First-principles data

TaNbN<sub>2</sub> (Amm2) | r2SCAN | formation energy from the elements -1.28 eV/atom
Ta<sub>2</sub>NbCo<sub>6</sub>Ga<sub>3</sub> (Immm) | HSE03 | computed E<sub>g</sub> 0.00 eV
MnCo2Sn (Fm-3m) | PBEsol | formation energy from the elements -0.11 eV/atom; vs measured: formation enthalpy -0.162 eV per atom (give or take 0.029, at 298 K, by direct synthesis calorimetry)
In<sub>2</sub>Ga<sub>3</sub>As<sub>4</sub>Sb (R3m), -2% biaxial strain in the (0001) plane | r2SCAN (remark: without LO-TO splitting) | highest optical phonon frequency at Γ 256 1/cm
Ba4AuZn (P4/mmm) | HSE06 | computed E<sub>g</sub> 0.00 eV
ZrS2 (R-3m) | MACE-MPA-0+D3(BJ) (machine-learned potential) | atomic volume 22.7 A^3/atom
BaRuNiGe<sub>2</sub> (I-4m2) | HSE06 | bulk elastic modulus 69 GPa
PtGeSe<sub>2</sub>Te<sub>2</sub> (P-1) | rVV10 | atomic volume 25.0 A^3/atom
BeCd<sub>3</sub>S<sub>2</sub>Se<sub>2</sub> (R3m), +1% biaxial strain in the (10-10) plane, other dimensions held | GW (G0W0 from r²SCAN) | computed E<sub>g</sub> 1.83 eV
Mg<sub>2</sub>InHf<sub>3</sub>Ir<sub>6</sub> (Immm) | r2SCAN | cell length a 4.418 angstrom | b-axis length 6.690 angstrom | c-axis lattice parameter 13.25 angstrom | crystal density 15.70 g/cc | ⟨d<sub>NN</sub>⟩ 2.749 angstrom
LaGeN<sub>2</sub>F (Cmcm), -1.6% uniaxial strain along [100] | r2SCAN (remark: without LO-TO splitting) | highest optical phonon frequency at Γ 980 1/cm
PbSn4S5 (R-3m) | MACE-MPA-0 (machine-learned potential) | lowest q = 0 optical phonon frequency ν<sub>opt</sub> (minus sign if imaginary) -34.26 1/cm
Hf<sub>2</sub>TiN (Cmmm) | PBEsol+DMFT | largest local d moment surviving at long times in the paramagnet 0.182 Bohr magnetons | largest instantaneous d-electron local moment 1.588 Bohr magnetons | quasiparticle mass enhancement factor m*/m<sub>b</sub> 1.146
BaNi<sub>3</sub> (R-3m), -1% uniaxial strain along [0001] | HSE06 | D(E) averaged from about 0.2 eV below to about 0.2 eV above E<sub>F</sub> 0.555 states/eV per atom | mean magnitude of the group velocity on the Fermi surface 4.523 10⁵ m/s | energy difference ΔE with respect to the unstrained lattice 0.707 meV per atom | stress along the uniaxial loading direction (positive for tension) -1.206 GPa
platinum disulfide (P6<sub>3</sub>mc) | HSE06+D3(BJ) | atomic volume 17.9 A^3/atom; vs measured: PtS2 (P-3m1): volume 18.26 Å³/atom (diffraction)
Cu<sub>4</sub>Sn (I4/m), +0.8% biaxial strain in the (001) plane | mBEEF | atomic volume 13.4 A^3/atom
Au<sub>2</sub>Al<sub>2</sub>Se<sub>3</sub>Te (C2), at 2 GPa | r2SCAN | ε<sub>∞</sub> (isotropic average) 8.289 | directionally averaged long-wavelength refractive index 2.879
Ir<sub>3</sub>Pt (R-3m) | PBEsol | D(E) averaged from about 0.2 eV below to about 0.2 eV above E<sub>F</sub> 1.091 states/eV per atom | mean magnitude of the group velocity on the Fermi surface 5.227 10⁵ m/s
Sn<sub>2</sub>TiS<sub>3</sub>Se<sub>3</sub> (P3m1) | HSE06+D3(BJ) (remark: without LO-TO splitting) | highest optical phonon frequency at Γ 360 1/cm
TiMoGeC<sub>3</sub> (P3m1), +0.8% biaxial strain in the (0001) plane | PBEsol (remark: without LO-TO splitting) | highest optical phonon frequency at Γ 766 1/cm
Ti<sub>2</sub>VMoC<sub>4</sub> (R3m) | HSE06 | computed E<sub>g</sub> 0.00 eV
BaInAlTe<sub>4</sub> (P4/nbm) | r2SCAN | average electron effective mass 0.26 m₀
WMo<sub>2</sub>S<sub>5</sub>Te (Cm) | PBEsol+DMFT | largest local d moment surviving at long times in the paramagnet 0.000 Bohr magnetons | largest instantaneous d-electron local moment 1.738 Bohr magnetons
RbKNaSb (F-43m) | MACE-MPA-0 (machine-learned potential) | lowest q = 0 optical phonon frequency ν<sub>opt</sub> (minus sign if imaginary) 64.12 1/cm
TlAlPAs (P-4m2) | PBEsol | atomic volume 24.8 A^3/atom
BaRh2Mg3 (P6/mmm) | SevenNet-0 (machine-learned potential) (remark: doubtful: it relaxed to a cell whose proportions differ from the given one's by over 8%) | G<sub>VRH</sub> 24.53 GPa | Hill-averaged Young's modulus 65.18 GPa | C<sub>11</sub> 81.22 GPa | C<sub>12</sub> 40.74 GPa | C<sub>13</sub> 61.58 GPa | C<sub>33</sub> 102.3 GPa
B1 zinc oxide, -1% uniaxial strain along [001] | PET-OMat-S (machine-learned potential) | energy difference ΔE with respect to the unstrained lattice 0.349 meV per atom | stress along the uniaxial loading direction (positive for tension) -1.065 GPa
NbTaAl<sub>2</sub> (Cmmm) | r2SCAN | crystal density 8.181 g/cc | ⟨d<sub>NN</sub>⟩ 2.822 angstrom | cell length a 5.648 angstrom | b-axis length 8.348 angstrom | c-axis lattice parameter 2.822 angstrom | mean distance between the niobium site and the 12 closest atoms 2.866 angstrom
GaAl<sub>3</sub>N<sub>3</sub>As (Pm), +0.8% uniaxial strain along [100] | r2SCAN (remark: without LO-TO splitting) | highest optical phonon frequency at Γ 719 1/cm
La5LiS8 (I-4) | r²SCAN+SOC | formation energy from the elements -2.42 eV/atom
TiZrHfS₂Se₄ (Cm) | rVV10 (remark: doubtful: the cell and its end members may not have kept one structure) | mixing enthalpy with respect to C2/m Hf<sub>2</sub>TiS<sub>2</sub>Se<sub>4</sub> and C2/m Zr<sub>2</sub>TiS<sub>2</sub>Se<sub>4</sub> 0.036 meV per atom
FeCo<sub>3</sub>B<sub>2</sub> (Fmm2) | HSEsol | atomic volume 8.7 A^3/atom